DFT results

NaNi3S3 (P6_3/m, #176) / r2SCAN+rVV10 / net magnetic moment μ 0.00 μB per atom
PbZrO4 (I4_1/a, #88) / AMSET without the carriers' screening of phonons (r2SCAN's bands fitted to HSE06's, with spin-orbit coupling) / μ_e (AMSET, 900 K) 6 cm²/Vs / maximum n-type power factor at 900 K (AMSET) 2.4 μW/(cm K²) / n-type Seebeck coefficient S (10¹⁹ cm⁻³, 900 K, AMSET) -334 μV/K / maximum figure of merit zT under electron doping at 900 K using an assumed lattice thermal conductivity 0.18 / AMSET electron mobility along the second-best axis at 900 K 7 cm²/Vs / polar optical phonon scattering rate of electrons in the pure crystal at 900 K 540.8 per ps
Ba3As2P (P-62m) / DFT-r2SCAN / V/N 35.3 Å^3/atom
Co3Pd8 (C2/m) / DFT-r2SCAN / V/N 14.1 Å^3/atom
ZnGa5O8 (F-43m, #216) / DFT-r2SCAN / E_f -1.90 eV atom⁻¹
SrNi2P4 (Fddd, #70), gap: HSE06, wavelength: 193, period: 100, width: 30, height: 300 / r2SCAN, with independent particles / optical constant n of the film at a wavelength of 193 nm 1.97 / extinction coefficient k of the film at 193 nm 1.82
InSbTe3 (R3m), start: HSE06, carriers: holes / G₀W₀@HSE06, with spin-orbit coupling where it matters, at 300 K / G0W0 hole density-of-states effective mass 0.57 m0
inverse Heusler Fe2CoGa, (210) surface plane / DFT-r2SCAN / surface energy per unit area 2.10 J m⁻²
orthorhombic perovskite LaGaO3 / DFT-HSE06 / computed bandgap 5.45 eV [measured: band gap = 4.4 eV]
LaCoSiN (P4/nmm, #129) / DFT-r2SCAN / maximum local magnetic moment 0.53 μB / magnetization 0.02 T / abs((N_↑ − N_↓)/(N_↑ + N_↓)) at E_F 49 % / energy advantage of parallel spin alignment over the best alternative arrangement 44 meV per magnetic atom
InAs (P4_2/mnm, #136) / DFT-HSE06 / computed bandgap 0.55 eV [measured: InAs (zincblende, F-43m): band gap = 0.35 eV (298 K, direct)]
Ho3Pt7Ge4 (C2/m) / DFT-r2SCAN / relative spread of the superconducting gap Δ_k across the Fermi surface in r2SCAN 39 % / clean-limit coherence length (r2SCAN) 300 nm / London magnetic penetration depth of the defect-free crystal from r2SCAN 81 nm / twice the first moment of the Eliashberg function α²F(ω) in r2SCAN 84 meV² / r2SCAN logarithmically averaged phonon energy ħω_log 9.1 meV / pair-breaking current density in the absence of defects 5.1 MA/cm²